Calculated properties

Compound  Symmetry  Case  Method  Result  experiment
NiRuSc2  #123  -  r²SCAN  cell length a 3.200 Å; lattice parameter c 6.232 Å; calculated density 6.496 g/cc; average distance from each atom to its closest neighbor 2.744 Å; minimum distance from Ni to its nearest neighbors 2.755 Å; maximum first-shell bond length around nickel 2.755 Å  -
wurtzite boron arsenide  #186  -  r²SCAN  cell length a 3.365 Å; lattice parameter c 5.576 Å; calculated density 5.206 g/cc; average distance from each atom to its closest neighbor 2.066 Å; average nearest-neighbor distance around As (CN = 4) 2.071 Å  BAs (zincblende, F-43m): density = 5.22 g/cm³ (300 K)
thortveitite (scandium disilicate)  #12  pressure: 3 GPa  r²SCAN  cell length a 6.495 Å; unit-cell edge length b 8.452 Å; lattice parameter c 4.669 Å; calculated density 3.426 g/cc; average distance from each atom to its closest neighbor 1.704 Å; minimum distance from Sc to its nearest neighbors 2.080 Å  Sc2Si2O7 (C2/m): a = 6.505, b = 8.501, c = 4.68 Å (295 K, powder X-ray diffraction, on the paper's own axes); Sc2Si2O7 (C2/m) at ambient pressure: density = 3.39 g/cm³
Bi3GaHf2  #115  -  r²SCAN  cell length a 4.047 Å; lattice parameter c 8.830 Å; calculated density 12.10 g/cc; average distance from each atom to its closest neighbor 2.988 Å; minimum distance from Ga to its nearest neighbors 2.862 Å; maximum first-shell bond length around gallium 3.048 Å  -
Mo5Nb2Ta  #139  -1.5% equibiaxial strain in (001)  r²SCAN  cell length a 4.459 Å; lattice parameter c 12.95 Å; calculated density 10.91 g/cc; average distance from each atom to its closest neighbor 2.749 Å; minimum distance from Ta to its nearest neighbors 2.746 Å; maximum first-shell bond length around tantalum 2.746 Å  -
hexagonal molybdenum phosphide  -  +3% equibiaxial strain in (11-20)  r²SCAN  cell length a 3.294 Å; lattice parameter c 3.275 Å; calculated density 7.031 g/cc; average distance from each atom to its closest neighbor 2.482 Å; minimum distance from P to its nearest neighbors 2.482 Å; maximum first-shell bond length around phosphorus 2.511 Å  unstrained MoP (P-6m2): density = 7.34 g/cm³; unstrained MoP (WC type, hexagonal, P-6m2): a = 3.23, c = 3.207 Å
ZnSiN2 (zinc silicon nitride)  #156  pressure: 9 GPa  r²SCAN  cell length a 2.998 Å; lattice parameter c 5.155 Å; calculated density 5.025 g/cc; average distance from each atom to its closest neighbor 1.758 Å; minimum distance from Zn to its nearest neighbors 1.921 Å; maximum first-shell bond length around zinc 2.047 Å  -
Al4N3P  #156  pressure: 3 GPa  r²SCAN  cell length a 3.251 Å; lattice parameter c 10.70 Å; calculated density 3.066 g/cc; average distance from each atom to its closest neighbor 1.934 Å  -
GaInPSb  #156  -  HSE06  cell length a 4.243 Å; lattice parameter c 6.985 Å; calculated density 5.142 g/cc; average distance from each atom to its closest neighbor 2.493 Å; minimum distance from In to its nearest neighbors 2.585 Å; maximum first-shell bond length around indium 2.831 Å  -
rhombohedral potassium niobate  -  +1% equibiaxial strain in (0001)  r²SCAN  cell length a 5.737 Å; lattice parameter c 6.950 Å; calculated density 4.526 g/cc; average distance from each atom to its closest neighbor 2.064 Å; minimum distance from O to its nearest neighbors 1.890 Å; maximum first-shell bond length around oxygen 2.166 Å  unstrained KNbO3 (distorted perovskite, Amm2): density = 4.62 g/cm³
Sc2SiTe  #166  -  r²SCAN  cell length a 3.992 Å; lattice parameter c 20.14 Å; calculated density 4.402 g/cc; average distance from each atom to its closest neighbor 2.790 Å; minimum distance from Te to its nearest neighbors 2.991 Å; maximum first-shell bond length around tellurium 2.991 Å  -
NbLu2KO6  #12  -  r²SCAN  cell length a 12.13 Å; unit-cell edge length b 5.489 Å; lattice parameter c 8.372 Å; calculated density 7.155 g/cc; average distance from each atom to its closest neighbor 2.066 Å; interaxial angle β in the conventional cell 105.7 deg  -
Zn2AuPt3  #123  -  r²SCAN  cell length a 2.857 Å; lattice parameter c 10.94 Å; calculated density 16.97 g/cc; average distance from each atom to its closest neighbor 2.670 Å; average nearest-neighbor distance around Pt (CN = 12) 2.769 Å  -
InSiS3  #162  +0.5% equibiaxial strain in (0001)  HSE06+D3  cell length a 6.219 Å; lattice parameter c 6.688 Å; calculated density 3.544 g/cc; average distance from each atom to its closest neighbor 2.239 Å; minimum distance from In to its nearest neighbors 2.665 Å; maximum first-shell bond length around indium 2.665 Å  -
Sc2TeSe3  #1  -  r²SCAN  cell length a 6.739 Å; unit-cell edge length b 6.801 Å; lattice parameter c 7.598 Å; calculated density 4.793 g/cc; average distance from each atom to its closest neighbor 2.632 Å; minimum distance from Se to its nearest neighbors 2.383 Å  -
Rh3Nb  #221  -1% equibiaxial strain in (111)  r²SCAN  cell length a 3.848 Å; calculated density 11.71 g/cc; average distance from each atom to its closest neighbor 2.707 Å; minimum distance from Nb to its nearest neighbors 2.707 Å; maximum first-shell bond length around niobium 2.735 Å; (111) out-of-plane strain 0.548 %  unstrained Rh3Nb (Pm-3m): a = 3.865 Å (diffraction)